With HSE06, we obtain for LaCO3F [P-62m] a calculated energy gap of 6.84 eV.

Calculations on ZnCu2SiS2Te2 [C2] with B3LYP yield a calculated energy gap of 1.89 eV.

Calculations on β-Ge3N4 [P63/m] with evGW0@r2SCAN yield a calculated energy gap of 4.27 eV.

Calculations on Sn2Ge3C [P3m1] (+1.2% (10-10) biaxial strain) with PBEsol yield a calculated energy gap of 0.00 eV.

With HSE06, we obtain for Ag2GeS3 [Cmc2_1] a calculated energy gap of 1.56 eV. In experiments on Ag2GeS3 (Cmc21), the band gap is 1.98 eV (optical absorption edge).

Calculations on LuS2 [C2/m] with HSE06 yield a calculated energy gap of 2.87 eV.

Calculations on Li2ClI [I-42d] with evGW0@PBEsol yield a calculated energy gap of 6.82 eV.

With HSE06+D3(BJ), we obtain for ZrMo2S8 [C2/m] a calculated energy gap of 0.00 eV.

With HSE06, we obtain for Fr2NbSeCl5 [I4mm] (+3% uniaxial strain along [001]) a calculated energy gap of 2.70 eV.

With r2SCAN+SOC, we obtain for Ga2ZnY [P4/mmm] a calculated energy gap of 0.00 eV.

Calculations on TiMo5RuAg [Pmm2] with r2SCAN yield a calculated energy gap of 0.00 eV.

Calculations on Y2TeSe [P4mm] (using the In2TeSe cell parameters) with optB88-vdW yield a calculated energy gap of 0.00 eV.

Calculations on AgAuCa2 [Fm-3m] with HSEsol yield a calculated energy gap of 0.00 eV.

With GW (G0W0 from PBE), we obtain for 2H-tungsten(IV) selenide a calculated energy gap of 1.53 eV. In the lab, it shows a band gap of 1.25 eV (an indirect gap, at an unstated temperature).

With AM05, we obtain for Al5P4Sb [Imm2] a calculated energy gap of 0.53 eV.

With optPBE-vdW, we obtain for WNb [Fd-3m] a calculated energy gap of 0.00 eV.

Calculations on MoNbZr2N4 [Pmm2] with PBEsol yield a calculated energy gap of 0.00 eV.

Calculations on InBa3O [Pm-3m] with HSE12s+SOC yield a calculated energy gap of 0.00 eV.

With DSH, we obtain for AlK3P2 [Ibam] (+0.8% (001) biaxial strain) a calculated energy gap of 1.99 eV.

Calculations on CaCd2P2 [P-3m1] with r2SCAN-L yield a calculated energy gap of 1.17 eV. Experimentally, CaCd2P2 (P-3m1) has a band gap of 1.58 eV (powder, photoluminescence).

With TASK, we obtain for GaIn5Sb6 [C222] a calculated energy gap of 0.29 eV.

Calculations on GaNb4Si [I422] with HSE06 yield a calculated energy gap of 0.00 eV.

With SCAN, we obtain for Cd2Pb2S3Te [Cm] (-0.8% uniaxial deformation along [010]) a calculated energy gap of 0.80 eV.

With HSE06, we obtain for hexagonal lanthanum(III) oxide a calculated energy gap of 5.28 eV. Experiment gives it a band gap of 6.0 eV.

With HSE06, we obtain for Al5P2AsSb2 [R3m] a calculated energy gap of 0.97 eV.

Calculations on PtMgTe [F-43m] with LDA yield a calculated energy gap of 0.00 eV.

With WC, we obtain for ZnHgSeS [Cc] (+1.2% uniaxial deformation along [010]) (remark: doubtful: the gap is so narrow that the bands may be crossed or inverted) a calculated energy gap of 0.12 eV.

With HSE06, we obtain for SnPtLi2 [F-43m] a calculated energy gap of 0.00 eV.

With HSE06, we obtain for Ir5Pt3 [P4/mmm] (at 5 GPa) a calculated energy gap of 0.00 eV.

With HSE06, we obtain for Sr2AsCl [R-3m] a calculated energy gap of 2.05 eV.

With LDA, we obtain for InSbV2O8 [P2] (using the BiSbV2O8 cell parameters) a calculated energy gap of 1.30 eV.

Calculations on Li2GeI4 [C2/m] with HSE06 yield a calculated energy gap of 2.74 eV.